Computed values

compound  symmetry  method  bulk modulus B_0 [GPa]  measured
ilmenite-type ZnSnO3  R-3  r2SCAN  170  -
Mn2NiGe  I-4m2, No. 119  r2SCAN  119  -
Na2HgTe2  I-42d, No. 122  r2SCAN+rVV10  26  -
Mn4Ni3Ga  P4/mmm  r2SCAN  137  -
AlBO3  C2/c  r2SCAN  252  AlBO3 (R-3c): bulk modulus = 207.2 GPa (synchrotron powder XRD in a diamond anvil cell at room temperature)
Mg3IrO6  R-3  r2SCAN  144  -
LaO(O2)  Cmcm, No. 63  r2SCAN  98  -
Li6Cu5AuAs2OCl2  P4/mmm, No. 123  r2SCAN  52  -
Nb3Mn3ZnSi2  P-62c, No. 190  r2SCAN  154  -
Ba2NiPdNH  Pmmm, No. 47  r2SCAN  70  -
Nb6Mn6ZnGaSi4  Pmm2, No. 25  r2SCAN  156  -
HfMn3Co8Si4  Pm-3m, No. 221  r2SCAN  225  -
zirconium monotelluride (ZrTe)  I41md, No. 109  r2SCAN  102  -
V4AlC4  I4/m  r2SCAN  237  -
Tl2WO6  P321  r2SCAN+rVV10  139  -
CoMnCr2Te6  P-31m, No. 162  r2SCAN  42  -
FeB-type thorium monosilicide  -  r2SCAN  98  -
Sr4CoPd3As4  P63/mmc, No. 194  PBEsol  72  -
Co3Ni4Pt  P-6m2  r2SCAN  223  -
Cr3Ti2S6  R-3, No. 148  r2SCAN  88  -
BaAl2Sb2O7  R32, No. 155  r2SCAN  61  -
MgCN2  I-42d  r2SCAN+rVV10  60  -
Mn4Ir2Pd4Si  I4mm, No. 107  r2SCAN  167  -
Bi2InOsO7  Amm2, No. 38  r2SCAN  147  -